According to hybrid DFT (HSE06), RbBaI<sub>3</sub> (No. 63) has a calculated band gap of 4.7 eV.
At the r2SCAN+U level, MnV<sub>4</sub>O<sub>5</sub> (No. 12) shows a largest atomic moment of 4.17 μB, a magnetisation of 0.00 T and a lead of parallel spins over the best other order of -265 meV per magnetic atom.
At the DFT-PBE level, MgMnO<sub>2</sub>(OH)<sub>2</sub> (No. 15) shows a net moment of 0.0 μB per atom.
According to hybrid DFT (HSE06), Cs<sub>3</sub>TiS<sub>4</sub> (No. 25) has a calculated least direct gap of 2.06 eV.
According to DFT (r2SCAN), RbNiCrF<sub>6</sub> (No. 216) has a density of 4.18 g/cm³ and a cohesive energy of 4.38 eV/atom.
At the DFT (r2SCAN) level, He<sub>2</sub>NiMoF<sub>6</sub> (No. 225) shows a net moment of 0.4 μB per atom.
According to DFT (r2SCAN), Ti3CoB2 (Amm2) has a density of 5.35 g/cm³, an energy above competing phases of 38 meV/atom, a cohesive energy of 5.89 eV/atom and a states at Fermi level of 0.48 per eV per atom.
According to DFT-PBE, YPdIn (No. 189) has a volume of 22 Å³ per atom.
According to HSEsol, CsBa<sub>3</sub>SnCl<sub>3</sub> (No. 221) has a calculated band gap of 0.0 eV.
At the DFT (r2SCAN) level, NaMg4As3 (R-3m) shows a volume of 23 Å³ per atom.
According to r2SCAN+rVV10, ReOCl<sub>3</sub> (No. 14) has a calculated least direct gap of 1.22 eV.
At the r2SCAN+rVV10 level, B1 GaN shows a density of 7.46 g/cm³, an energy above competing phases of 447 meV/atom and a cohesive energy of 4.18 eV/atom. As measured, GaN (hexagonal, P63mc) has a density of 6.07 g/cm³. As measured, GaN (wurtzite, P63mc) has a cohesive energy of 4.48 eV per atom.
According to DFT (r2SCAN), a neutral V<sub>F</sub> center in CaAuF<sub>7</sub> (No. 2) has an energy of a vacancy of the most electronegative element of 1.51 eV and a change of the net moment by a vacancy of 1 μB.
According to DFT (r2SCAN), NiAs-type MgTe (P63/mmc) has an energy of formation of -1.0 eV per atom. In the lab, MgTe (P63mc) shows a formation enthalpy of -208 kJ/mol (powder, tabulated experimental enthalpy).
According to hybrid DFT (HSE06), CsSiCl3 (R3m) has a calculated least direct gap of 3.29 eV.
At the DFT (r2SCAN) level, TlCu<sub>2</sub>O<sub>4</sub> (No. 15) shows a volume of 11 Å³ per atom.
According to r2SCAN+rVV10, FeCrBr<sub>6</sub> (No. 146) has a splitting of the conduction edge between the spins of 0.00 eV.
According to DFT (r2SCAN), NaMo<sub>2</sub>O<sub>6</sub> (No. 63) has a density of 4.54 g/cm³, an energy above competing phases of 62 meV/atom, a cohesive energy of 5.37 eV/atom and a states at Fermi level of 0.15 per eV per atom.
According to hybrid DFT (HSE06), RuP (No. 62) has a density of 8.29 g/cm³ and an energy above competing phases of -55 meV/atom. As measured, it has a density of 8.194 g/cm³ (x-ray).
At the hybrid DFT (HSE06) level, Mg<sub>3</sub>P<sub>2</sub> (No. 12) shows a calculated least direct gap of 2.51 eV. When Mg3P2 (Ia-3) is measured, the band gap is 1.6 eV (approximate value).
At the r2SCAN+rVV10 level, Sn<sub>4</sub>GeTe<sub>4</sub>Se (No. 160) shows a net moment of 0.0 μB per atom.
At the hybrid DFT (HSE06) level, ramsdellite TiO2 (Pnma) shows a calculated least direct gap of 4.27 eV, a density of 3.89 g/cm³ and an energy above competing phases of 62 meV/atom. As measured, it has a density of 3.87 g/cm³ (TiO2-R (ramsdellite)). As measured, TiO2 (anatase, I41/amd) has a smallest direct gap of 3.5 eV.
According to DFT (r2SCAN), LiIrTl<sub>2</sub>H<sub>6</sub> (No. 164) has a net moment of 0.0 μB per atom.
At the DFT (r2SCAN) level, Ta2PdSe (C2/m) shows an energy of formation of -0.3 eV per atom.